| Formula | Symmetry | System | Functional | Result | measured |
|---|---|---|---|---|---|
| cubic ScHfPtPd intermetallic | F-43m | neutral point defect V_Hf, 32-atom cell | HSE06 | D(E) averaged from about 0.4 eV below to about 0.4 eV above EF 0.477 states/eV per atom | - |
| monoclinic CaPb3Ge2O8 | C2 | - | PBEsol0 | calculated band gap Eg 4.61 eV | - |
| BaSrIn4O8 | Pm | - | PBEsol | photon energy at which the absorption coefficient reaches 10 μm⁻¹ 3.362 eV; reflectivity R(λ = 589 nm) 14.20 %; index of refraction n for 589 nm light 2.210; optical constant k at λ = 589 nm 0.000; index of refraction n for 193 nm light 2.288; optical constant k at λ = 193 nm 0.823 | - |
| tetragonal Mo5Si3 | I4/mcm | Ge substituting for Si (next to 8 Mo and 2 Si), 1 in 18 | PBEsol | energy of substitution 0.94 eV | - |
| monoclinic lanthanum cobalt carbide LaCoC | P2_1/c | - | LDA | D(E) averaged from about 0.4 eV below to about 0.4 eV above EF 0.521 states/eV per atom | - |
| rhombohedral indium manganese gallium oxide InMn2GaO6 | R3 | - | r2SCAN+rVV10 | highest spin moment of any atom 4.120 μB | - |
| rhombohedral In4PSb3 | R3m | (11-20) surface plane, 9.0 Å film | r2SCAN | specific surface energy 0.42 J/m2 | - |
| monoclinic CaAl2O4 (calcium monoaluminate) | P2_1/m | - | SevenNet-0+D3(BJ) (machine-learned potential) | cell volume per atom 10.4 Å³/atom | CaAl2O4 (P21/c): volume 12.73 Å³/atom (diffraction) |